Volume: calculated and measured

CH5B9Br5Cs (P4/nmm). In the lab it is 17.73 Å³/atom (150 K, diffraction). Calculations give 17.36 Å³/atom with r²SCAN+rVV10.

SF6 (P-3m1). Measurements give 12.78 Å³/atom (diffraction). Calculations give 11.87 Å³/atom with r²SCAN+rVV10.

C2H8NO3P (P212121). Experiment gives 8.75 Å³/atom (150 K, diffraction). Calculations give 8.44 Å³/atom with r²SCAN+rVV10.

C8H6BrIN2O3 (P-1). In the lab it is 13.09 Å³/atom (293 K, diffraction). Calculations give 12.24 Å³/atom with r²SCAN+rVV10.